* ZrBr<sub>2</sub>Cl<sub>2</sub> (space group Cmmm): HSE computed band gap 2.71 eV
* Li3GaF6 (space group Cm): r²SCAN volume 10.2 Å³ per atom; vs experiment: Li3GaF6 (C2/c): volume 10.22 Å³/atom (293 K, diffraction)
* YCI (space group C2/m): r2SCAN+D4 volume 24.9 Å³ per atom; vs experiment: volume 24.03 Å³/atom (diffraction)
* K<sub>2</sub>CuSb (potassium copper antimonide) (space group Cmcm): r2SCAN+rVV10 magnetic moment 0.00 μB per atom
* FeSi-type OsSi (space group P213): r²SCAN (remark: without LO-TO splitting) highest zone-center phonon 479 cm⁻¹
* BiF<sub>5</sub> (bismuth fluoride) (space group I4/m): HSE computed least direct gap 4.44 eV
* WMoTe3Se (space group Pm): optB86b-vdW density 8.48 g/cm³, energy above competing phases 28 meV/atom
* MoRe intermetallic (space group Pm-3m): linear response in PBEsol electron-phonon coupling λ 1.67